First-principles data

| Compound | Symmetry | experimental value | Theory | Computed smallest direct gap [eV] |
|---|---|---|---|---|
| copper zinc silicon sulfide (Cu₂ZnSiS₄) | Pmn2₁ | smallest direct gap 3.48 eV (wurtz-stannite, single crystal, E parallel to c, extrapolated to 0 K, piezoreflectance) | evGW0@r²SCAN | 2.461 |
| MgHgBe₂Te₄ | P3m1 | - | DD-r²SCANH | 1.882 |
| lanthanum scandate (LaScO₃) | P2₁/m | LaScO3 (Pnma): band gap 6.0 eV (onset of optical conductivity) | HSE06 | 5.397 |
| SnTl₂Se₂O₈ | R3̄m | - | LDA | 2.907 |
| SrTa2S5O | Cm | - | r²SCAN50 | 4.490 |
| germanium dioxide (GeO₂) | I4₁/amd | GeO2 (rutile, P42/mnm): band gap 4.68 eV (10 K, optical absorption) | HSE06 | 5.105 |
| MgZnGe₂As₄ | I4̄ | - | evGW0@r²SCAN | 1.360 |
| Rb2Zn2AsSb | P-6m2 | - | PBE0 | 0.995 |